[BLYP] ZnSe (zinc(II) selenide): formation energy = -0.77 eV atom⁻¹; vs measured: formation enthalpy = -163 kJ/mol (298 K)
[r2SCAN meta-GGA] rhombohedral LuFe2O4 in R-3m, no. 166: calculated band gap E_g = 0.00 eV; vs measured: band gap = 0.5 eV (optical spectroscopy)
[RPBE] monoclinic KEuSiS4 in P2_1, no. 4: spin moment per Eu atom = 6.41 Bohr magnetons
[revPBE+D3] rhombohedral K2Mg(CO3)2 (dipotassium magnesium dicarbonate) in R-3m, no. 166: compression modulus = 56 GPa; vs measured: bulk modulus = 57 GPa (single crystal, synchrotron single-crystal XRD in a diamond-anvil cell)
[HSE06+D3] fcc calcium metal in Fm-3m, no. 225: a-axis length = 5.470 Å; vs measured: a = 5.56 Å (α, fcc, 298 K)
[PBE+D3] ureyite (NaCrSi2O6): volume = 10.6 Å³/atom; vs measured: volume = 10.50 Å³/atom (297 K, diffraction)
[PBEsol, at 300 K with vibrations, on the crystal relaxed again in that] CsCl-type TiCo: volume = 12.8 Å³/atom
[r2SCAN0] delafossite CuAlO2 in R-3m: formation energy = -2.38 eV atom⁻¹
[GGA-PBE] beta-silver(I) telluride in P2_1/c, no. 14: calculated band gap E_g = 0.00 eV; vs measured: band gap = 0.01 eV (absorption derived from THz-to-UV reflectivity)
[r2SCAN+D3] KCu3S2 in C2/m: a-axis length = 14.402 Å, lattice parameter b = 3.835 Å, cell parameter along the c axis = 8.122 Å, angle between the a and c axes = 113.03 degrees; vs measured: a = 14.773, b = 3.946, c = 8.182 Å (single crystal, X-ray diffraction, on the paper's own axes)
[B3LYP] B1 silver(I) chloride: compression modulus = 37 GPa; vs measured: bulk modulus = 44.1 GPa
[BEEF-vdW] A15 Nb3Sn in Pm-3n: polycrystalline shear modulus G = 32.0 GPa, effective isotropic Young modulus Y = 90.1 GPa, isotropic Poisson's ratio = 0.408, C11 = 219 GPa, C12 = 135 GPa, C13 = 135 GPa; vs measured: Young's modulus = 130 GPa (A15, polycrystal, 300 K, reacted layer, about 1-2 at.% Cu, slightly Sn-poor, vibrating reed), C11 = 253.8 GPa (single crystal, 300 K, 24.5 at.% Sn, ultrasonic), C12 = 112.4 GPa (single crystal, 300 K, 24.5 at.% Sn, ultrasonic)
[r2SCAN+rVV10] stage-1 rubidium graphite: cohesive energy E_coh = 7.00 eV atom⁻¹
[vdW-DF2] epsilon-iron monosilicide in P2_13, no. 198: polycrystalline shear modulus G = 113 GPa, effective isotropic Young modulus Y = 278 GPa, isotropic Poisson's ratio = 0.225, C11 = 290 GPa, C12 = 108 GPa, C13 = 108 GPa; vs measured: shear modulus = 116.5 GPa (ultrasonic interferometry with synchrotron X-rays), Young's modulus = 312 GPa (polycrystal, 273 K, flexural resonance), C11 = 346.3 GPa (single crystal, 6.5 K, ultrasonic pulse-echo), C12 = 105.8 GPa (single crystal, 6.5 K, ultrasonic pulse-echo)
[optB86b-vdW] CsSmCdSe3 in Cmcm: volume = 31.7 Å³/atom; vs measured: volume = 31.66 Å³/atom (153 K, diffraction)
[LAK] monoclinic K2EuSiSe5 in P2_1/c, no. 14: volume = 29.5 Å³/atom; vs measured: volume = 28.44 Å³/atom (171 K, diffraction)
[rVV10] cubic TmZn in Pm-3m, no. 221: volume = 22.0 Å³/atom; vs measured: volume = 21.70 Å³/atom (diffraction)
[optB86b-vdW] monoclinic lanthanum orthophosphate: calculated minimum vertical gap between the valence and conduction bands = 4.70 eV; vs measured: band gap = 8.7 eV
[HSE06 hybrid DFT] tetragonal EuSe2 (europium diselenide) in I4/mcm, no. 140: calculated band gap E_g = 0.79 eV
[r2SCAN+D4] A15 V3Ga in Pm-3n (remark: in its own antiferromagnetic order): net magnetization = 0.00 μB/atom
[RPA] A15 V3Ge, structure relaxed at the r²SCAN level: compression modulus = 181 GPa; vs measured: bulk modulus = 169.2 GPa (298 K, adiabatic)
[optB86b-vdW] alpha-niobium(IV) oxide in I4_1/a, no. 88: formation energy = -2.72 eV atom⁻¹; vs measured: formation enthalpy = -796.2 kJ/mol (298 K)
[optB86b-vdW] cubic C (carbon) in Fd-3m, no. 227 (remark: without LO-TO splitting): maximum zone-center phonon frequency (no LO-TO splitting) = 1295 1/cm; vs measured: highest zone-centre phonon = 1332 cm⁻¹ (diamond, single crystal, T2g, Raman)
[optB86b-vdW] fct iron platinum: spin moment per Fe atom = 2.95 Bohr magnetons, spin moment per Pt atom = 0.00 Bohr magnetons; vs measured: ordered moment = 2.8 μB (for Fe, by neutron diffraction, on a bulk sample)
[optB88-vdW] hexagonal Mo5Ge3 in P6_3/mcm, no. 193: spin moment per Mo atom = 0.00 Bohr magnetons
[GGA-PBE] double perovskite Sr2CaWO6 in P2_1/c, no. 14: volume = 14.2 Å³/atom; vs measured: volume = 13.84 Å³/atom (293 K, diffraction)
[r2SCAN+rVV10, Reuss's bound at 300 K] wurtzite CdSe in P63mc: compression modulus = 53 GPa; vs measured: bulk modulus = 53 GPa
[PBE0] stibnite-type bismuth trisulfide, lattice parameters and atomic positions from r2SCAN+rVV10: calculated minimum vertical gap between the valence and conduction bands = 2.61 eV; vs measured: Bi2S3 (Pnma): smallest direct gap = 1.7 eV (electrodeposited film)
[rVV10] Na2ZnGe2S6 in Cc: formation energy = -0.74 eV atom⁻¹
[r2SCAN+D3] C15 NbCr2 in Fd-3m, no. 227: formation energy = 0.14 eV atom⁻¹; vs measured: formation enthalpy = -20.9 kJ/mol, or -0.0722 eV/atom
[vdW-DF-cx] beta-LiAl in Fd-3m: formation energy = -0.17 eV atom⁻¹; vs measured: formation enthalpy = -13 kcal/mol (298 K)
[PBE+D3] Ti2InC MAX phase: C33 = 270 GPa, C44 = 96.6 GPa, C66 = 117 GPa